Calculated properties

r2SCAN+rVV10 predicts that Ga₂SrAs₂ in R3̄m has a heat of formation of -0.78 eV/atom.

r2SCAN predicts that PtRh₂Ta₂ in C2/m has a Ta 5d electron count per atom (filled states) of 3.9, a barycentre of the filled part of the Ta 5d band referenced to the Fermi energy of -3.00 eV, a Rh 4d electron count per atom (filled states) of 8.2, a barycentre of the filled part of the Rh 4d band referenced to the Fermi energy of -3.03 eV, a Pt 5d electron count per atom (filled states) of 8.8 and a barycentre of the filled part of the Pt 5d band referenced to the Fermi energy of -4.28 eV.

r2SCAN+U predicts that Ti₄La₃SrO₁₂ in P1 has a bulk modulus of 168 GPa.

r2SCAN predicts that Zn₄Au₃Ag₂Cu₂ in P3̄m1 has a theoretical energy gap including spin-orbit interaction of 0.00 eV.

r2SCAN gives Sn₃RuCo₂Sc₃ in P6̄2m a bulk modulus of 107 GPa.

r2SCAN+U predicts that TaCrF₆ in Fm3̄m has a heat of formation of -2.98 eV/atom.

r2SCAN+rVV10 predicts that ZrTe4 in P4/mcc has a ρλ along the worst axis of 68.6 ×10⁻¹⁶ Ω m².

r2SCAN+rVV10 gives 1T-TaS2 in P-3m1 a plasma energy ħω_p of 4.73 eV, an RMS Fermi velocity of 5.87 ×10⁵ m/s, a resistivity–mean free path product (ρλ) of 13.5 ×10⁻¹⁶ Ω m², a plasma frequency along the direction where it is lowest of 1.83 eV, a maximum plasma frequency of 5.65 eV and a ρλ product along the best axis of 9.53 ×10⁻¹⁶ Ω m². As measured, TaS2 (P63/mmc) has a plasma energy of 2.98 eV (single crystal, in the basal plane, in-plane reflectivity).

r2SCAN+rVV10 shifted to the HSE06 gap gives Sn₂AgKCl₆ in P1 a principal refractive index at 589 nm (39° from a) of 2.01, an index of refraction at 589 nm for light polarized 42° from the c-axis of 2.06 and a principal refractive index at 589 nm (54° from a) of 2.10.

r2SCAN+rVV10 gives Na₃AsSe₄ in I4̄3m a heat of formation of -0.84 eV/atom.

r2SCAN predicts that CoMnCrSi in F4̄3m has an electronic density of states at the Fermi level N(EF) of 0.29 per eV per atom.

r2SCAN predicts that BiOTeSe₂ in P4/nmm has a small-sphere absorption in water over the 400–700 nm range of 24 μm²/μm³ and a small-sphere absorption in water over the 700–1350 nm range of 4.0 μm²/μm³.

r2SCAN gives BaSi₆ON₈ in Imm2 a b-axis hole mass mh,b of 1.5 m_e, a mh* (∥ a) of 2.4 m_e and a hole effective mass along [001] of 9.0 m_e.

r2SCAN+rVV10 gives RePO₃Cl₆ in P2₁/c a heat of formation of -1.23 eV/atom.

r2SCAN gives InAcO₃ in Pnma a theoretical direct band gap with SOC of 3.14 eV.

r2SCAN predicts that PtSr₂Ge₂ in C2/m has a ρλ along the worst axis of 59.1 ×10⁻¹⁶ Ω m².

r2SCAN+rVV10 predicts that C₈H₁₆N₄S₂ in C2/c has an average electron effective mass of 9.30 m_e.

r2SCAN shifted to the HSE06 gap gives In₂SrN₂ in P6₃/mmc a theoretical onset energy in excess of the band gap Eg of 0.04 eV, an absorption threshold for vertical transitions at α = 10 μm⁻¹ of 2.80 eV, a direct absorption coefficient at 589 nm of 6.0 per μm and a limiting efficiency of a 0.5-micrometre-thick solar cell based on the direct absorption spectrum of 30.3 %.

r2SCAN+rVV10 gives RaNa₂Cl₄ in Cmcm a theoretical lowest direct bandgap of 5.66 eV and a theoretical energy gap including spin-orbit interaction of 5.62 eV.

r2SCAN+rVV10 shifted to the HSE06 gap gives ordered Cs₂Te₀.₅Se₀.₅ in P4/mmm a theoretical onset energy in excess of the band gap Eg of 0.53 eV, an absorption threshold for vertical transitions at α = 10 μm⁻¹ of 3.47 eV, a direct absorption coefficient at 589 nm of 0.00 per μm and a limiting efficiency of a 0.5-micrometre-thick solar cell based on the direct absorption spectrum of 2.7 %.

r2SCAN+rVV10 shifted to the HSE06 gap gives MgBa₂SbAs in Cmc2₁ a long-wavelength refractive index of 2.90, an electronic part of the relative permittivity (εel) of 8.41, a refractive index at 589 nm of 3.71, a Δn (long-wavelength limit) of 0.040, a Δn at 589 nm of 0.234 and an absorption threshold for vertical transitions at α = 1 μm⁻¹ of 1.72 eV.

r2SCAN predicts that Ga₂CuIr₃Mg₃ in P6̄2m has an average Bader charge of Mg of 1.61 e, an average Bader charge of Ir of -1.54 e, an average Bader charge of Cu of -0.83 e and an average Bader charge of Ga of 0.31 e.

r2SCAN gives NbW5Mo4 in P4/mmm a reflectance at a wavelength of 450 nm of 55 %, a reflectance at a wavelength of 550 nm of 56 %, a reflectance at a wavelength of 633 nm of 59 % and a reflectance at a wavelength of 650 nm of 59 %.

HSE06 predicts that MoO2F2 in Pmc21 has a theoretical lowest direct bandgap of 4.70 eV and a theoretical energy gap including spin-orbit interaction of 3.99 eV.

r2SCAN gives In₄IrY₅ in P4/mmm an Y 4d projected DOS at the Fermi level (states/eV per Y atom) of 0.49, an Ir 5d projected DOS at the Fermi level (states/eV per Ir atom) of 0.66, an In 5s projected DOS at the Fermi level (states/eV per In atom) of 0.041 and an In 5p projected DOS at the Fermi level (states/eV per In atom) of 0.23.

r2SCAN predicts that IrNi₂Ba in R3̄m has an elastic constant C11 of 247 GPa, an elastic constant C12 of 105 GPa, an elastic constant C13 of 19.8 GPa, an elastic constant C33 of 137 GPa, an elastic constant C44 of 8.7 GPa and an elastic constant C14 of 1.9 GPa.

r2SCAN predicts that PdBa₂ in Pnma has an interband ε2 averaged over 800–2500 nm of 27.

r2SCAN gives USc₂Tl₃S₆ in C2/m a Vzz at the Sc nucleus of 0.42 ×10²¹ V/m², an asymmetry parameter of the electric field gradient at Sc of 0.45, an absolute value of the nuclear quadrupole coupling constant of scandium of 2.24 MHz and a highest ν_NQR(Sc) of 0.469 MHz.

r2SCAN gives KGd(SO₄)₂·H₂O in P2₁/c a net magnetization of 0.47 μB per atom.

r2SCAN+rVV10 predicts that La₈P₃NSe₄ in R3̄m has a theoretical bandgap energy of 0.00 eV.

r2SCAN gives Zn₅Pd₃Sr₂ in Ibam an unscreened plasma energy of the conduction electrons of 4.35 eV, a smallest principal value of unscreened ħω_p of 3.86 eV, a first (lowest) plasmon energy of 10.80 eV, a LSPR quality factor −ε′/ε″ (λ = 633 nm) of 1.2, a solar absorptance of an opaque sample of 28 % and a visible light transmittance of a 10 nm film of 36 %.

r2SCAN gives TiCo4Zn in F-43m a reflectance dip wavelength of 490 nm and a reflectance at the dip minimum of 54 %.